Calculated properties

- MoSiV2 [No. 40]: SevenNet-0 (machine-learned potential) cell volume per atom 13.7 Å3/atom
- trüstedtite (trinickel tetraselenide): r2SCAN cell volume per atom 17.5 Å3/atom [experiment: Ni3Se4 (C2/m): volume = 16.79 Å³/atom (diffraction)]
- Ag3BiSe4 [No. 121]: PET-MAD-S 1.6 (machine-learned potential) cell volume per atom 28.5 Å3/atom
- Ga2InSe3 [No. 12]: optPBE-vdW cell volume per atom 27.9 Å3/atom